Simulation summary

[rev-vdW-DF2] monoclinic ordered GeS0.5Se0.5 (space group P2_1/m): calculated smallest direct gap = 1.059 eV [measured: GeS0.5Se0.5 (alloy, Pnma): smallest direct gap = 1.38 eV (polarised absorption and photoreflectance)]
[HSE06@PBE] SrMgSe2 (space group P4/mmm), (110) surface, 5.9 Å film: calculated VBM–CBM gap = 2.34 eV
[GGA-PBEsol] monoclinic Co4ZrCaSi4 (space group C2/m), neutral V_Co center (site 1 of 2), 30-atom cell, from the pure elements: ΔEf = 1.93 eV
[r²SCAN] rhombohedral ordered Hf0.5Zr0.5N (space group R-3m), neutral Hf_Zr center, 28-atom cell: DOS near EF (about ±0.4 eV) = 0.307 states/eV per atom